First-principles data

Formula  Space group  Case  Functional  Remark  Result  expt.
SbNS2F6  C2/m  at 3 GPa  r2SCAN+D3(BJ)  -  lowest ω_opt(Γ) (< 0 if imaginary) 74.33 cm-1  -
TaVMoRu  P4mm  -  PBEsol  -  Debye temperature ΘD from the average sound velocity 406.8 K  -
La2FeAlO6  I4/m  +3% biaxial strain in the (001) plane  r²SCAN  not the ground state  mean atomic volume 12.0 Å³ per atom  -
Al4CO4  Cmc2_1  +1.5% uniaxial strain along [001]  PBEsol  -  E_strained − E_unstrained 1.333 meV atom⁻¹; stress along the uniaxial loading direction (positive for tension) 2.312 GPa  -
PtPbF6  R-3  -  N12  -  average high-frequency dielectric constant 3.106; static refractive index n(0) averaged over directions 1.762  -
ilmenite-type CaSnO3  -  +1% biaxial strain in the (0001) plane  r²SCAN  -  theoretical smallest direct gap 3.884 eV  -
SiC  Cmmm  at 6 GPa  GFN1-xTB (tight binding)  without LO-TO splitting  top zone-centre optical mode 1328 cm-1  SiC (3C (zinc blende), F-43m) at ambient pressure: highest zone-centre phonon = 797.5 cm⁻¹ (292 K, FTIR reflectance)
MgCdHg2Se4  I-42m  -0.8% uniaxial strain along [100]  HSE06  -  c lattice constant 12.21 angstrom; density ρ 6.219 g/cm³; nearest-neighbor distance averaged over all atoms 2.614 angstrom; shortest Mg–neighbor distance in the first coordination shell 2.582 angstrom; longest Mg–neighbour distance in the first coordination sphere 2.582 angstrom; average strain perpendicular to the loading direction 0.332 %  -
Rb2HfI6  R-3  -  r2SCAN+D3(BJ)  without LO-TO splitting  top zone-centre optical mode 153 cm-1  -
TiSi2C3  P3m1  at 15 GPa  LDA  -  theoretical smallest direct gap 1.080 eV  -
Hf2Sn2O  P-3m1  -  r2SCAN-L  -  near-Fermi-level density of states (DOS, window half-width ≈ 0.2 eV) 0.472 states/eV per atom  -
SrMgO2  I4_1/amd  -  rigid-ion Morse (force field)  -  mean atomic volume 13.6 Å³ per atom  -